First-principles data

[PBEsol] Ta3Nb3AsP5 (space group Cm, No. 8): cell volume per atom = 15.8 Å³ per atom
[PBEsol] LiBaAs (space group P-6m2, No. 187), ε_biax = -2.4% in the (0001) plane: cell volume per atom = 25.3 Å³ per atom
[PET-OMat-S (machine-learned potential)] Si2CGe (space group I-42d, No. 122), ε_biax = -1.5% in the (100) plane: cell volume per atom = 14.8 Å³ per atom
[SevenNet-0 (machine-learned potential)] delafossite AgScO2: cell volume per atom = 14.2 Å³ per atom
[r2SCAN] Si3GeSn2 (space group Imm2, No. 44), under uniaxial strain of -0.8% in the [001] direction: cell volume per atom = 24.9 Å³ per atom
[PET-OMAD-S (machine-learned potential)] Au3Ag3Sn2 (space group Pmm2, No. 25), under uniaxial strain of -1.6% in the [010] direction: cell volume per atom = 18.8 Å³ per atom
[r2SCAN] Fe3SeO6 (space group R3, No. 146): cell volume per atom = 11.1 Å³ per atom
[LDA] Mg14CuCoO16 (space group P4/mmm, No. 123) (remark: doubtful): cell volume per atom = 8.9 Å³ per atom
[PBE] Sb2TiAlO6 (space group Pmm2): cell volume per atom = 12.7 Å³ per atom
[LDA] NaInS2 (space group R-3m, No. 166): cell volume per atom = 19.9 Å³ per atom; vs observed: volume = 20.76 Å³/atom (diffraction)
[PBEsol] IrCuAl3 (space group P3m1, No. 156): cell volume per atom = 15.2 Å³ per atom
[rev-vdW-DF2] GaB3N2As2 (space group Pmm2), at 4 GPa: cell volume per atom = 12.8 Å³ per atom
[PBE] potassium bromoplatinite (K2PtBr4) (space group P4/mmm, No. 123), ε_biax = +1.6% in the (001) plane: cell volume per atom = 36.8 Å³ per atom
[SevenNet-l3i5 (machine-learned potential)] Ga5AlN6 (space group Cm), -2.4% uniaxial strain along [010]: cell volume per atom = 11.4 Å³ per atom
[PBE] Cr4Ru3CoPb4 (space group Imm2, No. 44): cell volume per atom = 18.9 Å³ per atom
[PBEsol] zinc indium selenide (ZnIn2Se4) (space group Aem2, No. 39): cell volume per atom = 26.5 Å³ per atom; vs observed: ZnIn2Se4 (I-4): volume = 26.60 Å³/atom (diffraction)
[PET-MAD-S 1.6 (machine-learned potential)] Ag2FBr (space group Amm2, No. 38), pressure: 8 GPa: cell volume per atom = 16.7 Å³ per atom
[r2SCAN] chalcopyrite silver gallium disulfide: cell volume per atom = 21.5 Å³ per atom; vs observed: volume = 21.15 Å³/atom (diffraction)
[PET-OMAD-S (machine-learned potential)] Ga2AlP2As (space group P3m1): cell volume per atom = 21.0 Å³ per atom
[PBE+D3(BJ)] YMoSe3 (space group P3m1, No. 156), under uniaxial strain of -1.5% in the [11-20] direction: cell volume per atom = 25.6 Å³ per atom
[PBEsol] MnNi3Al2 (space group I4/mmm, No. 139), I4/mmm ordered phase, 56% dissimilar pairs: cell volume per atom = 11.7 Å³ per atom
[PBE] Sb4AlP5 (space group R3m): cell volume per atom = 32.8 Å³ per atom
[r2SCAN+rVV10] RbOs2Se6 (space group Fd-3m, No. 227): cell volume per atom = 27.1 Å³ per atom
[PET-OMAD-S (machine-learned potential)] elemental gallium-II (space group I-43d, No. 220), ε_biax = +0.5% in the (111) plane: cell volume per atom = 17.7 Å³ per atom; vs observed: unstrained Ga (Cmcm): volume = 18.68 Å³/atom (257 K, diffraction)
[PBEsol] Cr2VAs2I2 (space group C2/m, No. 12), under uniaxial strain of +0.8% in the [001] direction: cell volume per atom = 22.5 Å³ per atom
[r2SCAN] CePd2Ge2 (space group I4/mmm, No. 139), pressure: 8 GPa: cell volume per atom = 17.6 Å³ per atom
[rev-vdW-DF2] PdSeS (space group Pca21, No. 29), ε_biax = -0.8% in the (001) plane: cell volume per atom = 20.4 Å³ per atom
[TPSS] AlSb (space group Pa-3): cell volume per atom = 27.0 Å³ per atom; vs observed: AlSb (F-43m): volume = 28.86 Å³/atom (diffraction)
[PBEsol] NbP (space group I41md): cell volume per atom = 15.5 Å³ per atom
[rev-vdW-DF2] Ge2O3H2 (space group R-3, No. 148): cell volume per atom = 13.5 Å³ per atom
[PBEsol] TiZrO4 (space group P-4m2): cell volume per atom = 10.4 Å³ per atom
[Tersoff (force field)] wurtzite gallium monoarsenide (space group P63mc, No. 186), ε_biax = +2.4% in the (0001) plane: cell volume per atom = 23.3 Å³ per atom; vs observed: unstrained GaAs (F-43m): volume = 22.59 Å³/atom (diffraction)